1. IrRu in P-6m2: DFT (r2SCAN) formation energy -0.03 eV atom⁻¹
2. Ag4C2SiTi4 in P63/mmc, no spin: DFT (r2SCAN) calculated band gap 0.00 eV
3. Ag7RhC32N24 in P1: hybrid DFT (HSE06) calculated lowest direct bandgap 3.68 eV
4. MoN3Nb(011) surface in Cmcm: DFT (r2SCAN) WF 4.87 eV
5. K3GeTe3 in C2/c: r2SCAN+rVV10 cell volume per atom 36.7 A^3/atom; vs expt.: volume = 37.66 Å³/atom (diffraction)
6. N4ScTi4 in C2/c: DFT (r2SCAN) cell volume per atom 10.9 A^3/atom
7. BCLi(0001) surface in P63/mmc: DFT (r2SCAN) surface energy γ 1.25 J m-2
8. Ga4AlN5 in P-4m2: r2SCAN+rVV10 total magnetic moment per atom 0.00 μ_B/atom
9. AlCuSTe in Cc: hybrid DFT (HSE06) calculated band gap 2.49 eV
10. Mn2TaW in Fm-3m: DFT-PBEsol total magnetic moment per atom 0.00 μ_B/atom
11. Mo2ScTc2Ti2(11-20) surface in R-3m: DFT (r2SCAN) surface energy γ 2.35 J m-2
12. Na13Nb4O17 in P-1: DFT (r2SCAN) formation energy -2.34 eV atom⁻¹